Calculated properties

## potassium lithium telluride KLiTe [P4/nmm, no. 129]
DFT (r2SCAN) results
cell volume per atom: 30.1 Å³/atom
lab value: volume = 30.12 Å³/atom (diffraction)

## thallium scandium hafnium sulfide TlScHfS₄ [Cmc2₁, no. 36]
r²SCAN+rVV10 results
theoretical density: 5.98 g/cm³
cohesive energy (E_coh): 5.28 eV/atom

## SrHfSiO5 [C2/c]
DFT (r2SCAN) results
theoretical density: 5.81 g/cm³
signed distance to the hull of all other phases (positive above): 8 meV atom⁻¹
cohesive energy (E_coh): 6.84 eV/atom

## Eu₂SeF₂ [P3̄m1, no. 164]
DFT (PBE) results
E_f: -3.05 eV/atom